Computed values

r2SCAN+rVV10 run on P-3m1 MgCl2(0001)/R3m InGaZnO4(11-20) interface finished: work of interfacial separation = 0.252 J/m2, minimum interfacial distance = 3.01 Å, interfacial dipole energy = -0.188 eV
r2SCAN+rVV10 run on R-3c LaCuO3(11-20)/I41/amd MoB(001) interface finished: work of interfacial separation = 2.97 J/m2, minimum interfacial distance = 1.38 Å, work function difference (film minus the substrate) = 1.14 eV
DFT (r2SCAN) run on Hf2Ti3ZnB8 (space group R-3m) finished: magnetic moment per atom = 0.0 μ_B/atom
HSE06 with spin–orbit coupling run on Si/Si0.25Ge0.71875Sn0.03125 on Ge(110) finished: conduction band step from the first layer to the second layer = 0.461 eV, valence band step from the second layer to the first layer = -0.444 eV, calculated Eg(first layer) = 0.845 eV, calculated Eg(second layer) = 0.862 eV
r2SCAN+rVV10 with HSE06 band edges run on Fm-3m BaS(100) with a Pm-3m KMgF3(100) overlayer finished: valence band step from the substrate to the film = -4.42 eV, conduction band step from the substrate to the film = 2.32 eV
r2SCAN+rVV10 run on P4/nmm NdOCl(001)/F-43m GaP(110) interface finished: work of interfacial separation = 0.184 J/m2, minimum interfacial distance = 3.45 Å, interfacial dipole energy = -0.0176 eV
hybrid DFT (HSE06) run on infinite-layer SrCuO2 finished: calculated smallest direct gap = 2.71 eV; vs experiment: SrCuO2 (Cmcm): optical gap 1.42 eV (roughly, for light polarised along the Cu–O chains, at 300 K, by optical absorption and photoreflectance, on a single crystal)
r2SCAN+rVV10 run on P-3m1 MgCl2(0001)/6H SiC(10-10) interface, fit 3 finished: minimum interfacial distance = 3.39 Å, interfacial dipole energy = -0.0928 eV